DFT results

At the r2SCAN+U level, MgCoF6 (space group P21/c) (remark: the magnetic order is undecided) shows a net magnetic moment of 0.12 μB/atom.

At the r2SCAN+rVV10 level, Br1 Eu2 I3 (space group Pmc2<sub>1</sub>, No. 26) shows a volume of 34.5 Å³/atom.

According to r2SCAN, Ca1 Mg1 O4 V2 (space group R-3m, No. 166) has a density of 4.54 g/cm³, an energy above competing phases of 57 meV/atom and a cohesive energy of 5.69 eV/atom.

At the r2SCAN level, C1 N1 O1 Tl1 (space group Ima2, No. 46) shows a net magnetic moment of 0.00 μB/atom.

At the r2SCAN+rVV10 level, K2 Te7 (space group R-3c, No. 167) shows a net magnetic moment of 0.00 μB/atom.

At the r2SCAN+rVV10 level, H3 Mo1 O3 (space group P-6, No. 174) shows a calculated band gap of 2.23 eV.

According to r2SCAN+rVV10, Ba3AlSb3 (space group Cmce) has a formation energy of -1.14 eV/atom.

According to DD-r2SCANH with spin-orbit coupling, Cu1 P2 S6 Tl1 (space group R3, No. 146) has an excess of the least direct gap over the band gap by DD-r2SCANH of 0.00 eV.

At the HSE06 level, Li<sub>2</sub>GeO<sub>3</sub> (lithium metagermanate) (space group Cmc2<sub>1</sub>, No. 36) shows a calculated least direct gap of 5.78 eV, a density of 3.50 g/cm³ and an energy above competing phases of -37 meV/atom. As measured, Li2GeO3 (Cmc21) has an optical gap of 6.0 eV and a density of 3.53 g/cm³ (orthorhombic).

At the PBE level, B1 Be3 Ir4 (space group Cmmm, No. 65) shows a formation energy of -0.44 eV/atom.

At the HSE06 level, Br4 Pd1 Pt1 (space group R-3, No. 148) shows a calculated band gap of 1.97 eV.

According to r2SCAN, In5 Pd6 (space group P3m1, No. 156) has a volume of 18.0 Å³/atom.

At the r2SCAN+rVV10 level, B1 Na1 Si1 (space group P6<sub>3</sub>/mmc, No. 194) shows a shear modulus of 53 GPa and a Young's modulus of 127 GPa.

At the r2SCAN+rVV10 level, Cr1 I1 Mn1 Te1 (space group P-3m1, No. 164) shows a net magnetic moment of 0.00 μB/atom.

At the HSE06 level, Ag2PdBr6 (space group R-3) shows a calculated band gap of 1.20 eV.

At the r2SCAN level, boron oxide-II shows a density of 3.10 g/cm³ and a cohesive energy of 6.71 eV/atom. Experimentally, it has a density of 3.11 g/cm³ (B2O3-II). Experimentally, B2O3 (phase not stated) has a cohesive energy of 3145.7 kJ/mol (298 K, enthalpy of atomisation at 298.15 K).

According to HSE06, Ba1 H5 Na1 Pt1 (space group Pmmm, No. 47) has a net magnetic moment of 0.00 μB/atom.

At the r2SCAN+rVV10 level, I4 Na2 Pd1 (space group P2<sub>1</sub>/m, No. 11) (no spin) shows a density of 4.31 g/cm³ and a cohesive energy of 2.65 eV/atom.

According to r2SCAN, Gd2 Re3 Ru1 (space group P6<sub>3</sub>/mmc, No. 194) has a volume of 18.6 Å³/atom.

At the HSE06 level, Ba2 N8 Si5 (space group R3m, No. 160) shows a calculated band gap of 3.51 eV. Experiment gives Ba2 N8 Si5 (orthorhombic, Pmn21) a band gap of 4.43 eV (powder, diffuse reflection spectroscopy).

According to r2SCAN, ScMn6GaGe5 (space group P-6m2) has a volume of 14.3 Å³/atom.

According to r2SCAN, F6 Ir1 Tl1 (space group R-3m, No. 166) has a largest atomic moment of 0.90 μB, a magnetisation of 0.00 T and a lead of parallel spins over the best other order of -5 meV per magnetic atom.

At the r2SCAN+rVV10 level, Cl1 Nb1 Se1 (space group P6<sub>3</sub>mc, No. 186) shows a formation energy of -1.32 eV/atom.

According to r2SCAN, Ca1 H2 Pd1 (space group Pmma, No. 51) has a formation energy of -0.60 eV/atom.